potassium molybdenum oxide KMo$_{2}$O$_{4}$ (Fd$\bar{3}$m)
functional: PBE
remark: not the ground state; doubtful
DOS within ~0.4 eV of E$_{F}$: 0.659 states/eV per atom
spin polarization around the Fermi energy: 66.79 %

SnSiGe$_{2}$ (P3m1)
functional: optB86b-vdW
DOS within ~0.2 eV of E$_{F}$: 0.083 states/eV per atom

rock salt YN
functional: PBE
V/N: 14.8 Å3/atom
experiment: volume = 14.65 Å³/atom (diffraction)

LaNbO4 (P-4m2)
functional: r2SCAN
remark: doubtful
effective mass of electrons: 0.73 mₑ